As measured, unstrained Cs2CuNbSe4 (Fddd) has a volume of 33.39 Å³/atom (293 K, diffraction). PET-OMat-S (machine-learned potential) gives Cs2CuNbSe4 in Fddd (+4.5% uniaxial strain along [001]) a volume of 36 Å3/atom.
DFT-PBEsol predicts that Ti3PtSi4 in Pm has a formation energy from the elements of -0.7 eV per atom.
LAK gives defect chalcopyrite HgIn2Te4 in I-4, tetragonal (remark: doubtful: it includes the strain energy of another functional's geometry) a formation energy from the elements of -0.4 eV per atom.
SevenNet-l3i5 (machine-learned potential) predicts that HfZrGe2O8 in I-4 has a lowest ω_opt(Γ) (< 0 if imaginary) of 139.8 cm⁻¹.
DFT-PBEsol gives Na2TaNbO6 in P4/mmm, tetragonal (-3% (001) biaxial strain) (remark: doubtful) an effective mass of electrons of 0.37 m0.
LAK predicts that Pb2SnHf3O9 in P4/mmm (remark: doubtful) has an effective mass of electrons of 0.30 m0.
DFT-PBEsol gives Pt3NiGeSi3 in Pm, monoclinic a lattice constant a of 5.479 Å, a cell parameter along the b axis of 3.559 Å, a c-axis length of 5.952 Å, a crystal density of 11.46 g/cm3, an average nearest-neighbor distance of 2.378 Å and a conventional unit cell angle β of 90.09 deg.
optB88-vdW predicts that TaWAs2Cl2 in P-6m2, hexagonal (at p = 8 GPa) has a volume of 18 Å3/atom.